We ran PBE0@PBE on the wurtzite aluminum arsenide (11-20) surface (8.1 Å thick film) and found that its electron affinity is 3.2 eV. When AlAs (zincblende, F-43m) is measured, the electron affinity is 3.5 eV (298 K).
When the AgInSSe (11-20) surface (R3m) (3.8 Å thick film) is calculated with LDA, the electron affinity is 3.6 eV.
We ran PBE on a (100) surface slab of Ga2Al2P3Cl3 (≈10-Å-thick layer with the outermost P substituted by Sb, indices in the ordered crystal's lattice basis) and found that its electron affinity is 3.7 eV.
When a sheet of 2H-WTe2 (P63/mmc) (2 layers) is calculated with rev-vdW-DF2, the electron affinity is 3.8 eV.
When the (001) facet of chlorargyrite (silver chloride) (21.8 Å thick film) is calculated with LDA, the electron affinity is 5.1 eV. Experiment gives AgCl (Fm-3m) an electron affinity of 3 eV.
When a two-dimensional (2D) nanosheet of ordered MoSe1.25S0.75 (Cm) (2-layer slab) is calculated with r2SCAN+D3(BJ) (remark: doubtful), the electron affinity is 4.0 eV.
When the rock-salt lithium fluoride (001) surface (10.0 Å thick film) is calculated with PBE+D3(BJ), the electron affinity is 0.8 eV. As measured, LiF (Fm-3m) has an electron affinity of 1 eV (nanostructure, 15 nm nanocrystalline film on Si(001), not epitaxial, (e).
When the rutile germanium dioxide (100) surface (P4_2/mnm) (17.7 Å thick film) is calculated with LDA, the electron affinity is 6.8 eV.
We ran TPSS on the (010) surface of GeSe2 (Fdd2) (15.7 Å film) and found that its electron affinity is 4.4 eV.
When a two-dimensional (2D) nanosheet of Ga6TeSe3S2 (Cm) (3-layer slab) is calculated with LDA (remark: doubtful), the electron affinity is 4.7 eV.
When the cesium oxide (11-20) surface (R-3m) (12.8 Å thick film) is calculated with PBE+D3(BJ), the electron affinity is 1.5 eV. In experiments on Cs2O (R-3m), the electron affinity is 0.6 eV (approximate).
When a neutral Cl-on-Br antisite in a sheet of Ti2N2ClBr (24-atom cell) is calculated with PBE (remark: doubtful), the electron affinity is 5.7 eV.
When the PbSiGe2 (11-20) surface (P3m1) (10.4 Å thick film) is calculated with LDA, the electron affinity is 4.6 eV.
We ran HSE06@PBE on a (0001) surface slab of CaMg2Sb2 (thickness ≈ 8 Å, Cd substituted for the outermost Mg) and found that its electron affinity is 2.9 eV.
When the CaGa2As2 (11-20) surface (R-3m) (4.0 Å thick film) is calculated with HSE06, the electron affinity is 2.7 eV.
When a two-dimensional (2D) nanosheet of InSb3Se2STe3 is calculated with PBE (remark: doubtful), the electron affinity is 4.7 eV.
We ran optB88-vdW on the potassium lutetium tetrafluoride (11-20) surface (R-3m) (3.9 Å thick film) and found that its electron affinity is 1.6 eV.
When the alpha-lithium oxide (111) surface (16.0 Å thick film) is calculated with HSE06@PBE, the electron affinity is 0.9 eV.
We ran HSE06@PBE on the (110) surface of GeSiO4 (I41md) (4.3 Å film) and found that its electron affinity is 5.2 eV.
We ran LDA on the (110) surface of SnGeO4 (I41md) (4.6 Å film) and found that its electron affinity is 6.5 eV.
We ran PBE0@PBE on the CuPt-ordered In0.5Ga0.5P (11-20) surface (6.1 Å thick film) and found that its electron affinity is 4.2 eV.
We ran PBEsol on the Mg2PCl (11-20) surface (P-6m2) (4.5 Å thick film) and found that its electron affinity is 3.4 eV.
We ran PBEsol on the zinc-blende gallium phosphide (110) surface (F-43m) (11.5 Å thick film) and found that its electron affinity is 4.3 eV. Measurements on the (110) surface of GaP (F-43m) find an electron affinity of 3.74 eV ((110) face, photoemission ionisation energy less the band gap).
When a (110) surface slab of titanium dioxide (roughly 10 angstroms thick) is calculated with PBE, the electron affinity is 6.0 eV.